Formula; Space group; System; Method; Remark; Result; experiment
YScAlN₃; C2/m; -; GGA-PBE; -; "lattice parameter a 10.55 Å; unit cell dimension b 3.219 Å; c 9.060 Å; theoretical density 4.815 g/cc; mean nearest-neighbour distance 2.162 Å; β (conventional cell) 114.6 degrees"; -
TaNb₃N₄; Pmm2; ε = +3% along [010], all other strain components zero; HSE06@PBE; -; computed electronic band gap 0.99 eV; -
MgCo₂O₃; Immm; -; PBE+U; -; "lattice parameter a 3.029 Å; unit cell dimension b 4.144 Å; c 9.094 Å"; -
ZnO; P42/mnm; -; vdW-DF; -; computed direct band gap 1.141 eV; ZnO (P63mc): band gap = 3.37 eV (300 K)
CdZnO₂; P3m1; +2% biaxial strain parallel to (0001); HSE; -; computed direct band gap 1.504 eV; -
Ac2ZnSn; Fm-3m; -1% biaxial strain in the (001) plane; MACE-MPA-0 (machine-learned potential); without LO-TO splitting; maximum zone-center phonon frequency (no LO-TO splitting) 104 1/cm; -
MoSSe; P6₃mc; +0.8% uniaxial strain parallel to [11̄00]; HSE06@PBE; -; computed electronic band gap 1.11 eV; MoSSe (P3m1): band gap = 1.96 eV (film, 1 layer, 13 K, scanning tunnelling spectroscopy)
NaSbOSe; R3m; -; SevenNet-0 (machine-learned potential); -; cell volume per atom 19.7 Å^3/atom; -